Crystal	Space group	System	Method	Result	measured
HfS$_6$SnZr	P3m1	+2% biaxial strain in the (0001) plane	PET-OMAD-S+D3(BJ) (machine-learned potential)	energy relative to the unstrained cell 7.970 meV/atom; mean in-plane stress, positive in tension 3.026 GPa	-
GaNi$_3$	Pm-3m	-	r²SCAN+rVV10	density of states within about 0.2 eV of the Fermi level 0.598 states/eV per atom; mean Fermi velocity 3.052 10⁵ m/s; spin polarisation near the Fermi level -62.17 %; shear modulus (Hill average) 91.53 GPa; Young's modulus (Hill average) 239.2 GPa; elastic constant C11 273.4 GPa	C11 191.1 GPa (rectangular parallelepiped resonance)